Ta2Se (P4/nmm), (001) in-plane biaxial strain of +1% / DFT (LDA) / volume 18.1 Å³/atom [experimental value: unstrained Ta2Se (P4/nmm): volume 18.67 Å³/atom (diffraction)]
AuPdSb (F-43m) / DFT-PBEsol / volume 20.8 Å³/atom
LiGaSeS (I212121) / SevenNet-l3i5 (machine-learned potential) / volume 22.2 Å³/atom
BaPt2As (I-42d) / OFR2 / volume 27.1 Å³/atom
strontium nitride bromide (Sr2NBr) (R-3m) / DFT-PBEsol / volume 23.9 Å³/atom [experimental value: volume 24.37 Å³/atom (diffraction)]
CaAl2B2O7 (R32), at 2 GPa / DFT-PBEsol / volume 12.9 Å³/atom
LaCuSb (P63/mmc) / rSCAN / volume 24.8 Å³/atom
TiPdNiAl (F-43m) / DFT (LDA) / volume 13.3 Å³/atom
K2CaPbO4 (P2/m) / HISS+SOC / volume 15.4 Å³/atom
CaScSb (P4/nmm) / OFR2 / volume 26.5 Å³/atom
CrB-type YGe (Cmcm), (001) in-plane biaxial strain of -1.6% / DFT-r2SCAN / volume 22.2 Å³/atom
PdPtAg2 (F222) / r²SCAN+D3(BJ) / volume 15.7 Å³/atom
LaAlPAs (P-4m2) / DFT (LDA) / volume 27.8 Å³/atom
Ti3TaIr2 (Cmmm) / PET-OMAD-S (machine-learned potential) / volume 15.1 Å³/atom
MnZnO2 (P-4m2) / rigid-ion Morse (force field) / volume 12.7 Å³/atom
InGa3TeSe2S (Cm) / HSE06+D3(BJ) / volume 25.6 Å³/atom
TiAg5 (P4/mmm) / vdW-DF2 / volume 19.6 Å³/atom
strontium orthogermanate (Sr2GeO4) (Fddd) / DFT-r2SCAN / volume 16.0 Å³/atom
Ba4AsBr4Cl (Immm) / PET-OMat-S (machine-learned potential) / volume 40.8 Å³/atom
YV2Ga2 (I4/mmm), at 5 GPa / HISS / volume 16.6 Å³/atom
B19 WIr (Pmma) / TM / volume 14.8 Å³/atom [experimental value: volume 14.78 Å³/atom (diffraction)]
LaBiRuAlO6 (R3), at 6 GPa / DFT-r2SCAN / volume 11.3 Å³/atom
rock-salt cadmium sulfide, under uniaxial strain of -1% in the [111] direction / MS-B86bl / volume 20.6 Å³/atom [experimental value: unstrained CdS (F-43m): volume 24.81 Å³/atom (diffraction)]
ZrSb2O6F2 (P-3m1) / SevenNet-0+D3(BJ) (machine-learned potential) / volume 14.8 Å³/atom